r2SCAN meta-GGA run on Y2CuGe4 (space group P-1, no. 2) finished: volume = 19.7 Å³/atom
r2SCAN meta-GGA run on ordered Ge0.3125Si0.6875(313) surface (space group P1, no. 1) (remark: may be polar) finished: surface energy = 1.58 J/m2
DFT (PBEsol) run on Fe3B2 (space group P4/mbm) finished: largest atomic moment = 1.79 μB, magnetisation = 1.42 T, size of the spin polarisation at Fermi level = 28 %, lead of parallel spins over the best other order = 68 meV per magnetic atom
HSE06 hybrid DFT run on Rb2Mg3H8 (space group C2/m, no. 12) finished: calculated least direct gap = 4.37 eV
r²SCAN+U run on MnF3 (space group C2/c, no. 15) finished: formation energy = -2.77 eV/atom [measured: formation enthalpy -256 kcal/mol (298 K, mass spectrometry and calorimetry)]
r2SCAN meta-GGA run on Zr2FeCo3(12-32) surface (space group R-3m, no. 166) finished: work function = 3.81 eV
r2SCAN meta-GGA run on nickeline (NiAs) (space group P6_3/mmc, no. 194) finished: volume = 14.1 Å³/atom [measured: volume 14.07 Å³/atom (diffraction)]
r2SCAN meta-GGA run on InSiS3 (space group P1, no. 1) finished: mass that the first step gives off as S = 26.8 %
r2SCAN meta-GGA run on NdMg2FeO6 (space group Pc) (remark: 4f moments left out) finished: largest atomic moment = 2.34 μB, magnetisation = 0.00 T, lead of parallel spins over the best other order = -6 meV per magnetic atom
r2SCAN meta-GGA run on Fe5Ga3Ge2(101) surface (space group P4/mmm, no. 123) (remark: perhaps lowered by a distortion) finished: surface energy = 0.98 J/m2
r2SCAN meta-GGA run on CoAl2O4 (space group Fd-3m, no. 227) finished: density = 4.43 g/cm³, energy above competing phases = -12 meV/atom, cohesive energy = 6.04 eV/atom [measured: density 4.37 g/cm³ (cubic)]
r2SCAN meta-GGA run on Cr5SiB2 (space group I4/mcm, no. 140) finished: magnetic moment = 0.00 μB/atom
r2SCAN meta-GGA run on tolovkite (IrSbS) (space group P213) finished: volume = 18.7 Å³/atom [measured: IrSbS (Pca21): volume 18.23 Å³/atom (diffraction)]
r2SCAN meta-GGA run on RbCoH3 (space group P63/mmc) finished: magnetic moment = 0.00 μB/atom
r²SCAN+rVV10 run on K2NaSb (space group Cmcm, no. 63) finished: density = 2.40 g/cm³, energy above competing phases = 60 meV/atom, cohesive energy = 1.96 eV/atom
r2SCAN meta-GGA run on CsB6 (space group Pm-3m, no. 221) finished: magnetic moment = 0.00 μB/atom
r2SCAN meta-GGA run on NaNi4H8 (space group I-4m2, no. 119) finished: magnetic moment = 0.00 μB/atom
diffusion Monte Carlo on cohesion (with LDA's fixed nodes) run on wurtzite MgSe finished: cohesive energy by diffusion Monte Carlo = 3.57 eV per atom [measured: MgSe (phase not stated): cohesive energy 662 kJ/mol (heats of formation)]
HSE06, with r²SCAN's spin-orbit correction run on HgTeO3 (space group P-1) finished: calculated band gap in the cell = 3.52 eV
r2SCAN meta-GGA run on CoNi4Be (space group P4/mmm, no. 123) finished: volume = 9.9 Å³/atom
r2SCAN meta-GGA run on Na6Be8O11(10-1) surface (space group P-1, no. 2) finished: surface energy = 0.63 J/m2
r2SCAN meta-GGA run on chalcopyrite CdSiAs2 finished: density = 5.03 g/cm³, energy above competing phases = -48 meV/atom, cohesive energy = 3.07 eV/atom [measured: density 5.12 g/cm³ (chalcopyrite, from lattice constants)]
AFQMC on cohesion (against r²SCAN+rVV10) run on zinc-blende ZnS (space group F-43m) finished: correction by AFQMC to the cohesive energy = -0.14 eV per atom
r2SCAN meta-GGA run on Ti4ZnGa5 (space group P4/m, no. 83) finished: bulk modulus = 119 GPa
r²SCAN+rVV10 run on CuMnP2Se6 (space group C2) finished: formation energy = -0.32 eV/atom
r²SCAN+U run on MnFeNb4O12 (space group P21212) finished: shear modulus = 60 GPa, Young's modulus = 159 GPa
HSE06 hybrid DFT run on Zn2HfO4 (space group C2/m, no. 12) finished: calculated least direct gap = 4.59 eV
r2SCAN meta-GGA run on Na2Zn2Si2O7 (space group Ama2) finished: formation energy = -2.42 eV/atom
r2SCAN meta-GGA run on Ni4Au2Si7(40-1) surface (space group C2/m, no. 12), no spin finished: work function = 4.78 eV
r2SCAN meta-GGA run on Sc2SbO (space group Pmmn, no. 59) finished: density = 5.24 g/cm³, energy above competing phases = 45 meV/atom, cohesive energy = 5.53 eV/atom, states at Fermi level = 0.40 per eV per atom
HSE06 hybrid DFT run on ScInSe2 (space group R-3m) finished: calculated least direct gap = 1.45 eV
r²SCAN+rVV10 run on ordered ZnTe0.8S0.2 (space group P3m1, no. 156) finished: volume = 26.3 Å³/atom